Computed values

Crystal, Space group, System, Theory, Remark, Result, observed
AuNi2InSb, "P3m1, trigonal", -, HSE06 hybrid DFT, -, lowest zone-centre optic mode frequency (negative when imaginary) 69.53 cm⁻¹, -
pyrite-type tin dioxide, -, -, AM05, -, theoretical VBM–CBM gap 0.8 eV, "SnO2 (rutile, P42/mnm): band gap = 3.8 eV (powder, UV-vis-NIR diffuse reflectance)"
MgAsP, "C222, orthorhombic", -, HSE06 hybrid DFT, -, theoretical VBM–CBM gap 1.8 eV, -
Ti5TaRu6, "Cmmm, orthorhombic", -, PET-OMat-S (machine-learned potential), -, E_form -0.7 eV atom⁻¹, -
CsKVF2Br4, I-4m2, -, SevenNet-0 (machine-learned potential), without LO-TO splitting, highest Γ-point phonon frequency 638 cm⁻¹, -
C4H4GaI3N2, "P-1, triclinic", "-3.6% biaxial strain in the (010) plane, other dimensions held", r²SCAN+D3(BJ), doubtful: the result may have an error that comes from the set-up or the analysis, CBM effective mass 3.45 mₑ, -
aluminum tetraoxycarbide, "Cmc21, orthorhombic", -1% biaxial strain in the (001) plane, PET-OMat-S (machine-learned potential), -, mean atomic volume 13 Å³/atom, unstrained Al4CO4 (Cmc21): volume = 12.46 Å³/atom (diffraction)
KTlAu2I4, "I222, orthorhombic", -2.4% biaxial strain in the (010) plane, r2SCAN meta-GGA, -, mean atomic volume 38 Å³/atom, -
Mn3N, "P6322, hexagonal", +0.8% biaxial strain in the (10-10) plane, DFT (PBEsol), -, mean atomic volume 9 Å³/atom, -
Mn3Co5Ni2, P3m1, -, DFT (PBEsol), -, mean atomic volume 10 Å³/atom, -
Ni3AgCuGa3, "Pmm2, orthorhombic", at 8 GPa, TASK, -, theoretical VBM–CBM gap 0.0 eV, -
Ag6Au2In, "Immm, orthorhombic", -, MACE-MPA-0 (machine-learned potential), -, lowest zone-centre optic mode frequency (negative when imaginary) 61.54 cm⁻¹, -